{"compound": "ZnSnO3", "space_group": "C2/m", "system": "(001) surface, 22.9 Å film", "method": "r2SCAN meta-GGA", "remark": "doubtful: it includes the strain energy of another functional's geometry", "surface energy per unit area [J/m^2]": 1.0}
{"compound": "β-gallium telluride", "method": "PBEsol+D3", "volume [A^3/atom]": 29, "lab value": "GaTe (C2/m): volume 29.94 Å³/atom (diffraction)"}
{"compound": "In4Ga4SSe7", "space_group": "Pm", "method": "PBE+D3(BJ)", "heat of formation [eV per atom]": -0.5}
{"compound": "Zr6CN5", "space_group": "P-3m1", "system": "neutral vacant N site (Va_N) (site 2 of 3), 36-atom supercell, elemental reference states", "method": "DFT (PBEsol)", "E_f [eV]": 3.5}
{"compound": "ordered Si0.5Ge0.5", "space_group": "P63mc", "method": "DFT (PBE)", "volume [A^3/atom]": 22}
{"compound": "ScTeCl", "system": "Si substituting for Sc in a sheet, under +1% of biaxial strain in its plane, 8.33% Si", "method": "DFT (PBEsol)", "remark": "doubtful", "electron affinity (EA) [eV]": 4.2}
{"compound": "In5P3As2", "space_group": "R3m", "system": "(11-20) surface, 6.3 Å film", "method": "PET-OMat-S (machine-learned potential)", "surface energy per unit area [J/m^2]": 0.5}
{"compound": "Al12P9Sb2As", "space_group": "Cm", "method": "DFT (PBE)", "computed band-gap energy [eV]": 0.6}
{"compound": "YPb3", "space_group": "Pm-3m", "system": "(111) surface plane, thickness t = 11.3 Å", "method": "DFT (PBE)", "surface energy per unit area [J/m^2]": 0.4}
{"compound": "nickeline (nickel arsenide)", "system": "(11-20) surface plane, thickness t = 7.2 Å", "method": "vdW-DF-C09", "vacuum work function [eV]": 4.9}
{"compound": "L10 CoPt", "space_group": "P4/mmm", "system": "(110) surface, 5.6 Å film", "method": "DFT (PBEsol)", "⟨dNN⟩ [Å]": 2.588, "slab thickness between the outermost nuclei [Å]": 3.732, "min. internuclear distance [Å]": 2.567}
{"compound": "ordered W0.75Mo0.25Se2", "space_group": "Pmm2", "system": "neutral vacant Se site (Va_Se) (site 4 of 4), 24-atom supercell, elemental reference states", "method": "PET-MAD-S 1.6 (machine-learned potential)", "remark": "doubtful: it includes the strain energy of another functional's geometry", "E_f [eV]": 3.3}
{"compound": "Li3Bi (lithium bismuthide)", "system": "thin film exposing the (0001) face, ~8 Å thick, outermost Li replaced by Na", "method": "r2SCAN meta-GGA", "ionization potential [eV]": 1.9}
{"compound": "ordered AlP0.5As0.5", "space_group": "Cm", "system": "(010) surface plane, thickness t = 11.9 Å", "method": "PBE0@PBE", "computed smallest direct gap [eV]": 2.877}
{"compound": "ordered Al0.5In0.5", "space_group": "P4/mmm", "method": "DFT-LDA", "remark": "doubtful: the cell and its end members may not have kept one structure", "alloy formation energy referenced to the I4/mmm phases of indium and aluminum [meV/atom]": 161.1}
{"compound": "Ge6SiC", "space_group": "P3m1", "system": "Ge-site B (B_Ge) (site 3 of 6), site fraction 1/24", "method": "DFT (PBEsol)", "density of states within about 0.4 eV of the Fermi energy [states/eV per atom]": 0.119}